At the HSE06 hybrid DFT level, SrLaGa4 in I-4m2 shows a density of states within about 0.2 eV of the Fermi energy of 0.565 states/eV per atom.

According to rMS-RPBEl, Hf2ZnCu in P4/mmm has a calculated Eg of 0.0 eV.

According to DFT (PBEsol), wolframite-type InVO4 in P2/c has an atomic volume of 11 Å³/atom. In experiments on InVO4 (Cmcm), the volume is 13.53 Å³/atom (diffraction).

According to MACE-MPA-0 (machine-learned potential), PbSn4SeTe4 in I4mm (+3% biaxial strain in the (100) plane) has an atomic volume of 34 Å³/atom.

At the r2SCAN meta-GGA level, ScRh3 in Pm-3m (on the lattice of TaRh3) (remark: without LO-TO splitting) shows a top zone-centre optical mode of 253 cm-1.

At the DFT-LDA level, monoclinic ScTeSe in Cm shows a density of states within about 0.2 eV of the Fermi energy of 0.348 states/eV per atom.

At the DFT-LDA level, orthorhombic NbZrTi₂N₄ in Pmm2 shows a density of states within about 0.2 eV of the Fermi energy of 0.462 states/eV per atom.

At the SevenNet-0 (machine-learned potential) level, cubic ErAu₅ in F4̄3m shows an atomic volume of 20 Å³/atom.

At the LAK level, MgPdNiIn in F-43m shows a formation energy from the elements of -0.3 eV atom⁻¹.

According to RS-DDH, tetragonal GaAl₃P₂Sb₂ in P4̄m2 has a calculated direct gap Eg,dir of 1.392 eV.

According to Stillinger-Weber (force field), monoclinic HgZn₂Se₃ in Cc has an atomic volume of 24 Å³/atom.

According to SevenNet-l3i5 (machine-learned potential), orthorhombic CuAuSn₈ in C222 has an atomic volume of 25 Å³/atom.

According to rVV10, trigonal Ti₃TeO₅ in P31m has a lowest zone-center optical phonon frequency (negative if imaginary) of 75.26 cm-1.

According to DFT (PBEsol), rhombohedral SrIrGe₂ in R3̄m has a bulk modulus K of 85 GPa.

According to DFT-LDA, tetragonal Sc₂ZrIn in P4/mmm has a density of states within about 0.2 eV of the Fermi energy of 0.981 states/eV per atom, an avg. Fermi velocity vF of 2.714 10⁵ m/s, a modulus of rigidity (Hill average) of 44.58 GPa, a Young's modulus (Voigt–Reuss–Hill average) of 113.1 GPa, an elastic constant C11 of 136.3 GPa and an elastic constant C12 of 36.57 GPa.

According to BEEF-vdW, trigonal LaPtSb in P3m1 has a density of states within about 0.2 eV of the Fermi energy of 0.387 states/eV per atom, an avg. Fermi velocity vF of 3.513 10⁵ m/s, a direction-averaged Drude plasma frequency of 2.406 eV, an ab-plane unscreened plasma frequency of 2.519 eV, a c-axis Drude plasma frequency of 2.165 eV and a direction-averaged resistivity scaling figure of merit (ρ0λ) of 34.59 10⁻¹⁶ Ω m².

At the MACE-MPA-0 (machine-learned potential) level, NbTa2W3 in P2/m shows a formation energy from the elements of -0.1 eV atom⁻¹.

According to DFT (PBEsol), trigonal MgZnInSn in P3m1 has a θD from the mean sound velocity of 181.7 K.

At the PET-OMAD-S (machine-learned potential) level, trigonal B₂Al₄P₃As₃ in P3m1 shows an elastic constant C44 of 38.17 GPa, a νH of 0.285, a Vickers hardness (empirical model) of 6.464 GPa, a longitudinal wave speed cL in a polycrystal of 6.522 km/s, a polycrystalline shear wave velocity of 3.575 km/s and a θD from the mean sound velocity of 448.9 K.

At the LMBJ level, orthorhombic CsAuMnTe₂ in Cmme (remark: not the ground state) shows a calculated Eg of 1.2 eV.

At the r2SCAN meta-GGA level, trigonal NiRu₂Al₃ in P3̄m1 shows a phonon-limited in-plane resistivity ρab at 300 K of 3.446 uOhm cm, a 300 K lattice-scattering resistivity along c of 3.901 uOhm cm, a dimensionless electron–phonon coupling λel-ph of 0.092 and an electron MFP at 300 K of 41.94 nm.

According to WC, monoclinic MgHg₂TeSSe in P2₁ has a hole eff. mass (directional harmonic avg.) of 0.159 m_0.

At the PBEsol+U level, cubic ZnTiF₆ (zinc fluorotitanate) in Fm3̄m shows a lowest zone-center optical phonon frequency (negative if imaginary) of -72.98 cm-1.

At the DFT (PBEsol) level, K2CdTiO4 in I-4 shows a modulus of rigidity (Hill average) of 12.53 GPa, a Young's modulus (Voigt–Reuss–Hill average) of 34.32 GPa, an elastic constant C11 of 98.61 GPa, an elastic constant C12 of 36.03 GPa and an elastic constant C13 of 46.39 GPa.